crystal	symmetry	theory	result	observed
BeZn3S4	I-42m	PET-OMat-S+D3(BJ) (machine-learned potential)	elastic constant C44 53.79 GPa; Poisson's ratio (Hill average) 0.288; longitudinal speed of sound in a polycrystal 5.889 km/s; transverse speed of sound in a polycrystal 3.212 km/s; elastic Debye temperature 407.6 K	-
ZnTlAsSe	R3m	PET-OMat-S (machine-learned potential)	elastic constant C44 18.03 GPa; Poisson's ratio (Hill average) 0.299; longitudinal speed of sound in a polycrystal 3.376 km/s; transverse speed of sound in a polycrystal 1.808 km/s; elastic Debye temperature 197.8 K	-
Li2IrSb	F-43m	WC	elastic constant C44 67.45 GPa; Poisson's ratio (Hill average) 0.344	-
Al₅P₄As	I4̄m2	GFN1-xTB (tight binding)	elastic constant C44 47.21 GPa; Poisson's ratio (Hill average) 0.277; Vickers hardness (empirical estimate) 5.459 GPa; longitudinal speed of sound in a polycrystal 6.743 km/s; transverse speed of sound in a polycrystal 3.743 km/s; elastic Debye temperature 446.5 K	-
Pd₂InAl	P4/mmm	MACE-MPA-0 (machine-learned potential)	elastic constant C44 40.44 GPa; Poisson's ratio (Hill average) 0.369; longitudinal speed of sound in a polycrystal 4.272 km/s; transverse speed of sound in a polycrystal 1.943 km/s; elastic Debye temperature 257.9 K	-
CsRbCa2As2	P4mm	PET-OMat-S (machine-learned potential)	elastic constant C44 6.28 GPa; Poisson's ratio (Hill average) 0.277; longitudinal speed of sound in a polycrystal 3.175 km/s; transverse speed of sound in a polycrystal 1.765 km/s; elastic Debye temperature 175.7 K	-
Pb₂MgSnTe₄	R3̄m	MACE-MPA-0 (machine-learned potential)	elastic constant C44 29.44 GPa; Poisson's ratio (Hill average) 0.279; longitudinal speed of sound in a polycrystal 3.135 km/s; transverse speed of sound in a polycrystal 1.735 km/s; elastic Debye temperature 180.1 K	-
Cd₂MgSTe₂	I4̄m2	PET-OMAD-S+D3(BJ) (machine-learned potential)	elastic constant C44 14.71 GPa; Poisson's ratio (Hill average) 0.388; longitudinal speed of sound in a polycrystal 3.529 km/s; transverse speed of sound in a polycrystal 1.510 km/s; elastic Debye temperature 164.6 K	-
CaWO4	I41/a	DFT (PBEsol)	elastic constant C44 28.00 GPa; Poisson's ratio (Hill average) 0.342; longitudinal speed of sound in a polycrystal 4.395 km/s; transverse speed of sound in a polycrystal 2.152 km/s; elastic Debye temperature 307.2 K	C44 33.5 GPa (tetragonal, single crystal, 298 K), Poisson's ratio 0.299 (tetragonal, 293 K, Hill average of measured adiabatic single-crystal elastic constants), longitudinal speed of sound 4.616 km/s (tetragonal, 293 K, Hill average of single-crystal elastic constants), transverse speed of sound 2.465 km/s (tetragonal, 295 K, Hill average of single-crystal elastic constants), Debye temperature 349.1 K (tetragonal, 293 K, from elastic constants, Hill average of single-crystal elastic constants)
ScTiNi₂	P4/mmm	PET-OMat-S (machine-learned potential)	elastic constant C44 41.35 GPa; Poisson's ratio (Hill average) 0.346; longitudinal speed of sound in a polycrystal 5.501 km/s; transverse speed of sound in a polycrystal 2.671 km/s; elastic Debye temperature 363.9 K	-
Hf₂W₃	R3̄m	PET-OMAD-S (machine-learned potential)	elastic constant C44 49.63 GPa; Poisson's ratio (Hill average) 0.374; longitudinal speed of sound in a polycrystal 3.869 km/s; transverse speed of sound in a polycrystal 1.733 km/s; elastic Debye temperature 225.0 K	-
ZrNiCuSi₂	I4̄m2	SevenNet-l3i5 (machine-learned potential)	elastic constant C44 59.40 GPa; Poisson's ratio (Hill average) 0.350; longitudinal speed of sound in a polycrystal 6.064 km/s; transverse speed of sound in a polycrystal 2.916 km/s; elastic Debye temperature 403.5 K	-
Zn₂SnSe₄	I4̄2m	DFT-LDA	elastic constant C44 33.03 GPa; Poisson's ratio (Hill average) 0.258; longitudinal speed of sound in a polycrystal 3.630 km/s; transverse speed of sound in a polycrystal 2.074 km/s; elastic Debye temperature 237.3 K	-
In₃Ga₂Al₂As₇	I4̄m2	PET-OMAD-S (machine-learned potential)	elastic constant C44 38.81 GPa; Poisson's ratio (Hill average) 0.286; Vickers hardness (empirical estimate) 4.490 GPa; longitudinal speed of sound in a polycrystal 4.440 km/s; transverse speed of sound in a polycrystal 2.432 km/s; elastic Debye temperature 275.9 K	-
Sc₂AgZn	P4/mmm	PET-MAD-S 1.6 (machine-learned potential)	elastic constant C44 51.52 GPa; Poisson's ratio (Hill average) 0.286; longitudinal speed of sound in a polycrystal 4.759 km/s; transverse speed of sound in a polycrystal 2.607 km/s; elastic Debye temperature 322.2 K	-
TiTa₃Nb₂C₃	P3m1	PET-OMat-S (machine-learned potential)	elastic constant C44 66.47 GPa; Poisson's ratio (Hill average) 0.307; longitudinal speed of sound in a polycrystal 5.553 km/s; transverse speed of sound in a polycrystal 2.930 km/s; elastic Debye temperature 405.2 K	-
V₂AlC	R3m	PET-OMat-S (machine-learned potential)	elastic constant C44 129.9 GPa; Poisson's ratio (Hill average) 0.204; longitudinal speed of sound in a polycrystal 8.286 km/s; transverse speed of sound in a polycrystal 5.053 km/s; elastic Debye temperature 725.1 K	V2AlC (211 MAX phase, P63/mmc): Poisson's ratio 0.2, Debye temperature 681 K (calorimetric); V2AlC (P63/mmc): longitudinal speed of sound 7.989 km/s (polycrystal, ultrasonic speeds of sound), transverse speed of sound 4.913 km/s (polycrystal, ultrasonic speeds of sound)
CuAuCdSnTe₄	I4̄	PET-OMAD-S (machine-learned potential)	elastic constant C44 19.93 GPa; Poisson's ratio (Hill average) 0.364; longitudinal speed of sound in a polycrystal 3.169 km/s; transverse speed of sound in a polycrystal 1.465 km/s; elastic Debye temperature 156.4 K	-
Y2AsTe	R-3m	PET-MAD-S 1.6 (machine-learned potential)	elastic constant C44 46.05 GPa; Poisson's ratio (Hill average) 0.242; longitudinal speed of sound in a polycrystal 4.336 km/s; transverse speed of sound in a polycrystal 2.530 km/s; elastic Debye temperature 278.1 K	-
CePdSb	P63/mmc	PET-OMat-S (machine-learned potential)	elastic constant C44 31.32 GPa; Poisson's ratio (Hill average) 0.314; longitudinal speed of sound in a polycrystal 3.686 km/s; transverse speed of sound in a polycrystal 1.918 km/s; elastic Debye temperature 219.5 K	-
Zn₃S₂Te	I4̄m2	PET-OMat-S (machine-learned potential)	elastic constant C44 33.12 GPa; Poisson's ratio (Hill average) 0.297; longitudinal speed of sound in a polycrystal 4.459 km/s; transverse speed of sound in a polycrystal 2.395 km/s; elastic Debye temperature 279.4 K	-
Ga₇As₆Bi	I4̄m2	DFT (PBEsol)	elastic constant C44 43.91 GPa; Poisson's ratio (Hill average) 0.263; longitudinal speed of sound in a polycrystal 4.412 km/s; transverse speed of sound in a polycrystal 2.502 km/s; elastic Debye temperature 287.9 K	-
Ga₅In₃N₈	P3m1	PET-OMAD-S (machine-learned potential)	elastic constant C44 59.31 GPa; Poisson's ratio (Hill average) 0.297; Vickers hardness (empirical estimate) 10.98 GPa; longitudinal speed of sound in a polycrystal 6.241 km/s; transverse speed of sound in a polycrystal 3.350 km/s; elastic Debye temperature 474.9 K	-
Al₆P₂AsSb₃	P3m1	SevenNet-l3i5 (machine-learned potential)	elastic constant C44 23.79 GPa; Poisson's ratio (Hill average) 0.309; Vickers hardness (empirical estimate) 4.000 GPa; longitudinal speed of sound in a polycrystal 5.176 km/s; transverse speed of sound in a polycrystal 2.721 km/s; elastic Debye temperature 307.1 K	-